Computed values

compound, space group, case, theory, remark, result, observed
zirconium(IV) nitride (Zr3N4), "I-43d, no. 220", "neutral N vacancy, 28-atom cell", DFT-r2SCAN, -, computed maximum gap around the Fermi energy 1.250 eV; computed highest occupied to lowest unoccupied eigenvalue gap 0.000 eV, undoped Zr3N4 (phase not stated): band gap 2.2 eV (approximate value)
SnSb2Te4, "R-3m, no. 166", "neutral Sn vacancy, 28-atom cell", rev-vdW-DF2, -, computed maximum gap around the Fermi energy 0.457 eV; computed highest occupied to lowest unoccupied eigenvalue gap 0.000 eV, -
4H-cadmium iodide, -, "S dopant on an I site (site 1 of 2), 1 in 16", DFT-HSE06, -, computed maximum gap around the Fermi energy 2.233 eV; computed highest occupied to lowest unoccupied eigenvalue gap 0.630 eV; largest on-site spin moment 0.435 μB, "CdI2 (P63mc): band gap 3.2 eV (an indirect gap, at an unstated temperature, by optical absorption, on a single crystal)"
SnGe3Si2N8, "Pm, no. 6", -, DFT-PBEsol, -, computed maximum gap around the Fermi energy 2.212 eV; computed highest occupied to lowest unoccupied eigenvalue gap 2.212 eV, -
Ge4SnSiN8, "R3m, no. 160", "neutral Ge vacancy (4-fold site), 28-atom cell", DFT-PBE, -, computed maximum gap around the Fermi energy 0.836 eV; computed highest occupied to lowest unoccupied eigenvalue gap 0.000 eV, -
Ba4In2S5Te2, "P4/mbm, no. 127", "neutral S-on-Te antisite, 26-atom cell", DFT-HSE06, -, computed maximum gap around the Fermi energy 3.027 eV; computed highest occupied to lowest unoccupied eigenvalue gap 3.027 eV, -
phenacite-type germanium nitride, -, "neutral Ge vacancy, 28-atom cell", B3LYP, doubtful, computed maximum gap around the Fermi energy 1.639 eV, -
Sn3Ge2SiN8, "Pm, no. 6", "neutral Sn-on-Ge antisite (site 2 of 2), 28-atom cell", DFT-PBE, -, computed maximum gap around the Fermi energy 0.777 eV; computed highest occupied to lowest unoccupied eigenvalue gap 0.777 eV, -
AlBN2, "R3m, no. 160", -, HSE06@PBE, -, computed maximum gap around the Fermi energy 4.539 eV; computed highest occupied to lowest unoccupied eigenvalue gap 4.539 eV, -
In2GaAl2Sb5 (indium gallium aluminum antimonide), "Cm, no. 8", "Hg dopant on an In site (site 1 of 2), 16.7% Hg", DFT (LDA), -, computed maximum gap around the Fermi energy 0.349 eV; computed highest occupied to lowest unoccupied eigenvalue gap 0.000 eV, -
kyanite (Al2SiO5), -, -, DFT-PBE, -, computed maximum gap around the Fermi energy 5.818 eV; computed highest occupied to lowest unoccupied eigenvalue gap 5.818 eV, "band gap 9.4 eV (kyanite, 300 K, normal-incidence specular reflectance)"
Ge3Si3N8, "Cc, no. 9", -, DFT-PBE, -, computed maximum gap around the Fermi energy 3.119 eV; computed highest occupied to lowest unoccupied eigenvalue gap 3.119 eV, -
Ge5Si, "Cm, no. 8", -, DFT-r2SCAN, -, computed maximum gap around the Fermi energy 0.512 eV; computed highest occupied to lowest unoccupied eigenvalue gap 0.512 eV, -
gamma-gallium selenide, "R3m, no. 160", "neutral Ga vacancy (site 2 of 2), 28-atom cell", DFT (LDA), -, computed maximum gap around the Fermi energy 0.603 eV; computed highest occupied to lowest unoccupied eigenvalue gap 0.000 eV, undoped GaSe (R3m): band gap 2.0 eV
Al2SeS, -, "neutral S vacancy in a sheet, 36-atom cell", DFT-HSE06, -, computed maximum gap around the Fermi energy 1.891 eV; computed highest occupied to lowest unoccupied eigenvalue gap 1.891 eV, -
Cd4SeTe3, "Pm, no. 6", "Al dopant on a Cd site (site 2 of 4), 1 in 16", PBEsol+D3(BJ), -, computed maximum gap around the Fermi energy 0.368 eV; computed highest occupied to lowest unoccupied eigenvalue gap 0.000 eV, -